DFT results

monoclinic Ge2SSe [P21/m]; rev-vdW-DF2; hole conductivity effective mass (directional harmonic mean) 0.469 m_0
AlSb (aluminum antimonide), +1.6% biaxial strain parallel to (001); PBE0@PBE; calculated min. direct gap 2.625 eV; vs observed: unstrained AlSb (zincblende, F-43m): smallest direct gap = 2.39 eV (at zone centre, extrapolated to 0 K)
ScZn2Te3Cl [P-6m2]; DFT (PBEsol); volume 23.2 A^3/atom
Pb3ZrTi2O9 [P-3m1]; SevenNet-l3i5 (machine-learned potential); modulus of rigidity (Hill average) 68.78 GPa; Young's modulus E in the Hill approximation 171.2 GPa; single-crystal elastic constant C11 220.2 GPa; single-crystal elastic constant C12 73.14 GPa; single-crystal elastic constant C13 60.59 GPa; single-crystal elastic constant C33 182.6 GPa
LuAlO3 [Imma]; DFT (r2SCAN); calculated E_gap 5.17 eV
monoclinic Ga3In3N4As2 [Cm], +3% biaxial strain parallel to (001); DFT (PBEsol); volume 17.4 A^3/atom
trigonal AlInN2 [P3m1], +0.5% biaxial strain parallel to (0001); GW (G0W0 from PBE); calculated min. direct gap 1.528 eV; vs observed: Al0.5In0.5N (alloy, wurtzite, P63mc): optical gap = 2.56 eV (film, sputtered on sapphire, degenerate n-type 10^20-10^21 cm-3, Burstein-Moss shifted)
monoclinic Al2CuRh [P2/m]; DFT (r2SCAN) (remark: doubtful: it includes the strain energy of another functional's geometry); formation enthalpy -0.48 eV atom⁻¹
tetragonal Zr3GeO8 [I-42m], -0.8% biaxial strain parallel to (001); DFT (PBE); volume 11.1 A^3/atom; vs observed: unstrained Zr3GeO8 (I-42m): volume = 10.91 Å³/atom (diffraction)
trigonal ZnCdS2 [P3m1], uniaxial [0001] strain of +2%; PET-OMAD-S (machine-learned potential); volume 22.1 A^3/atom
HfZr2TiO8 [I-42m], -2% biaxial strain in the (110) plane; DFT (r2SCAN); volume 10.8 A^3/atom
orthorhombic SiS2 [Ibam], +0.8% biaxial strain in the (001) plane; PBE+D3(BJ); lowest zone-centre optic mode frequency (negative when imaginary) 79.11 1/cm; mean high-frequency relative permittivity 4.191; polarization-averaged long-wavelength refractive index 2.047
monoclinic Zn4HfSrSb4 [P2/m]; MACE-MPA-0 (machine-learned potential) (remark: doubtful: it relaxed to a cell whose proportions differ from the given one's by over 8%); bulk modulus B 46 GPa
orthorhombic Sn2GeSi [Pmm2]; GFN1-xTB (tight binding) (remark: without LO-TO splitting); top zone-centre optical mode 345 1/cm
alpha′-InAg3, 5 GPa; SCAN (remark: doubtful); DOS near E_F (about ±0.2 eV) 0.266 states/eV per atom
B5P3As2 [R3m], -1.5% uniaxial strain along [0001]; GFN1-xTB (tight binding); calculated E_gap 1.63 eV